compound, space group, experiment, theory, remark, ΔH_f [eV per atom]
2H-AlAuO2, "P6_3/mmc, No. 194", -, RPA@r2SCAN, -, -2.12
rhombohedral CuPd, "R-3m, No. 166", CuPd (Pm-3m): formation enthalpy = -25.3 kJ/mol, RPA@r2SCAN, -, -0.13
trigonal B3As2Sb, "P3m1, No. 156", -, r²SCAN, doubtful: it includes the strain energy of another functional's geometry, 0.10
rhombohedral YK2RbI6, "R-3, No. 148", -, GGA-PBEsol, -, -1.63
tetragonal ZnIn6GeN8, "P-42m, No. 111", -, r²SCAN, -, -0.08
orthorhombic Ge7C3, "Imm2, No. 44", -, PET-OMat-S (machine-learned potential), -, 0.53
trigonal Zn2Cu3Sb, "P-3m1, No. 164", -, GGA-PBEsol, -, 0.08
orthorhombic Cu3AsSe2S2, "Cmm2, No. 35", -, r2SCAN-L, -, -0.20
Pb2HgSnS4, Pmm2, -, MS0, doubtful: it includes the strain energy of another functional's geometry, -0.30
rhombohedral Ge3Si6C, "R3m, No. 160", -, r2SCAN+SOC, -, 0.22
monoclinic BiLaSc2O6, "Cc, No. 9", -, MACE-MPA-0 (machine-learned potential), -, -3.08
rhombohedral ordered ZnS0.4Se0.4Te0.2, "R3m, No. 160", -, PET-OMat-S+D3(BJ) (machine-learned potential), -, -0.65